First-principles data

| Compound | Space group | Case | measured | Functional | Theoretical VBM–CBM gap [eV] |
|---|---|---|---|---|---|
| tetragonal La2Pd2O5 | No. 84 | - | - | HLE17 | 1.26 |
| hexagonal Ti4N2AsSb | No. 187 | - | - | PBEsol+DMFT | 0.00 |
| orthorhombic TiV6Ga | No. 38 | - | - | HSE03+SOC | 0.00 |
| Ga2AlAs3 | P3m1 | - | - | GLLB-SC | 1.42 |
| V2Zn5Pt | C222 | - | - | HSE06 | 0.00 |
| tetragonal Sr4Sb2O | No. 107 | +2% [001] uniaxial strain, lateral dimensions fixed | - | PBEsol | 0.95 |
| hexagonal YTlSSe | No. 187 | - | - | LC-ωPBE | 5.91 |
| rhombohedral Sr2Sc | No. 166 | - | - | r2SCAN+SOC | 0.00 |
| tetragonal Hf2SiGeO8 | No. 119 | - | - | r2SCAN | 5.69 |
| tetragonal InGaAlBN4 | No. 82 | - | - | r2SCAN | 2.33 |
| MoSeTe | R3m | +3% biaxial strain in the (0001) plane, other dimensions held | - | TM | 0.47 |
| triclinic CuC2N2Se2 | No. 2 | - | - | TASK | 0.43 |
| rhombohedral Zr3N2 | No. 166 | under an applied pressure of 1.5 GPa | - | SCAN+rVV10 | 0.00 |
| orthorhombic tridymite (silicon(IV) oxide) | No. 20 | +1% equibiaxial strain in (001), other strain components zero | unstrained SiO2 (quartz, P3121): band gap = 9.0 eV (approximate) | HSE06 | 7.35 |
| SiP | R3m | +2% uniaxial strain along [1-100] | unstrained SiP (Cmc21): band gap = 1.71 eV | M06-SX | 0.61 |
| trigonal GaSb2BAs4 | No. 156 | - | - | HSE06 | 0.00 |
| TiO2 | Pna21 | -1% uniaxial strain along [010] | unstrained TiO2 (anatase, I41/amd): band gap = 3.23 eV | HSE06 | 4.96 |
| rhombohedral Sc2InGaN4 | No. 160 | - | - | r2SCAN | 1.42 |
| tetragonal RuIn2 | No. 123 | - | - | r2SCAN | 0.00 |
| trigonal Ag2Sn3 | No. 164 | - | - | HSE06 | 0.00 |
| rhombohedral CdZnSe2 | No. 160 | +2% equibiaxial strain in (0001), other strain components zero | unstrained CdZnSe2 (alloy, F-43m): band gap = 2.1 eV (experimental value quoted from Adachi's 2009 compilation) | PBEsol+D3 | 0.52 |
| tetragonal Fe6AlGaSi4 | No. 139 | uniaxially strained by +3% along [001] | - | PBEsol | 0.00 |
| monoclinic InGaSe2I2 | No. 8 | +1.5% equibiaxial strain in (010), other strain components zero | - | HISS | 2.46 |
| rhombohedral RbOsF6 | No. 148 | lattice parameters set to KOsF6 values | - | r2SCANh | 3.21 |